Computed values

We ran PBEsol on La2Cu2O5 (Pbam) (+1.6% biaxial strain in the (100) plane, other dimensions held) and found that its density of electronic states g(E) within roughly 0.4 eV on either side of the Fermi level is 0.247 states/eV per atom, its strain energy per atom is 5.553 meV/atom and its mean in-plane stress σ∥ (positive = tensile) is 4.429 GPa.
When Pd2CuSn (Pmmm) (at 4 GPa) is calculated with r2SCAN+SOC, the density of electronic states g(E) within roughly 0.4 eV on either side of the Fermi level is 0.433 states/eV per atom and the ΔH relative to P4/mmm is 28.62 meV/atom.
We ran HSE06 on orthorhombic Ba₃Mg₆Pt₃Ag₂Au (Fmm2, no. 42) (-3% biaxial strain in the (010) plane) (remark: doubtful: the average over energy may be far from the value at the Fermi level itself, and can even change the other way) and found that its density of electronic states g(E) within roughly 0.4 eV on either side of the Fermi level is 0.375 states/eV per atom.
We ran r²SCAN on triclinic C₁₂H₁₆Cl₂AuN₄O₂ (P-1, no. 2) (-0.8% biaxial strain in the (001) plane) (remark: doubtful: the average over energy may be far from the value at the Fermi level itself, and can even change the other way) and found that its density of electronic states g(E) within roughly 0.4 eV on either side of the Fermi level is 0.073 states/eV per atom.
We ran r²SCAN on monoclinic Ti₈C₂N₃ (C2/m, no. 12) (at 12 GPa) and found that its density of electronic states g(E) within roughly 0.4 eV on either side of the Fermi level is 0.476 states/eV per atom.
When tetragonal Fe₅B₂Si (I4/mcm, no. 140) (+1.6% uniaxial strain along [100]) is calculated with PBEsol, the density of electronic states g(E) within roughly 0.4 eV on either side of the Fermi level is 0.931 states/eV per atom, the degree of spin polarisation around EF is -41.08 %, the largest local magnetic moment (spin contribution) is 1.865 μ_B, the strain energy per atom is 1.860 meV/atom and the uniaxial stress (+ tensile, − compressive) is 3.755 GPa.
When monoclinic Zr₂TiPtSe₈ (P2/m, no. 10) is calculated with rev-vdW-DF2, the density of electronic states g(E) within roughly 0.4 eV on either side of the Fermi level is 0.277 states/eV per atom.
We ran TPSS on trigonal Sr₃TiAl₂O₉ (P-3m1, no. 164) and found that its density of electronic states g(E) within roughly 0.4 eV on either side of the Fermi level is 0.536 states/eV per atom.
As measured, GeFe2O4 (Fd-3m) has an ordered moment of 4.05 μB (for Fe, the largest amplitude of a modulated moment, at 1.8 K, by neutron diffraction, on a powder). We ran PBEsol on cubic GeFe₂O₄ (Fd-3m, no. 227) (-3% biaxial strain in the (111) plane, other dimensions held) and found that its density of electronic states g(E) within roughly 0.4 eV on either side of the Fermi level is 0.422 states/eV per atom, its degree of spin polarisation around EF is -97.68 %, its largest local magnetic moment (spin contribution) is 3.572 μ_B, its strain energy per atom is 27.13 meV/atom and its mean in-plane stress σ∥ (positive = tensile) is -14.54 GPa.
We ran r²SCAN on tetragonal MnFe₂PtNi₂ (P4mm, no. 99) (+2% biaxial strain in the (001) plane) (remark: doubtful) and found that its density of electronic states g(E) within roughly 0.4 eV on either side of the Fermi level is 0.655 states/eV per atom and its largest local magnetic moment (spin contribution) is 3.770 μ_B.
We ran r²SCAN on BaSrCa2Zn4Sn4 (C2/m) (remark: doubtful) and found that its density of electronic states g(E) within roughly 0.4 eV on either side of the Fermi level is 0.210 states/eV per atom.
We ran PBEsol on tetragonal NbWMn₂ (P4/mmm, no. 123) (P4/mmm order with 67% unlike pairs) and found that its density of electronic states g(E) within roughly 0.4 eV on either side of the Fermi level is 1.242 states/eV per atom, its GH is 93.13 GPa, its polycrystalline Young's modulus (Hill) is 251.2 GPa, its highest zone-center phonon frequency of the computed cell is 282.3 cm^-1, its energy difference ΔE with respect to the Fm-3m ordered configuration is 2.155 meV/atom and its Poisson's ratio (Voigt–Reuss–Hill average) is 0.349.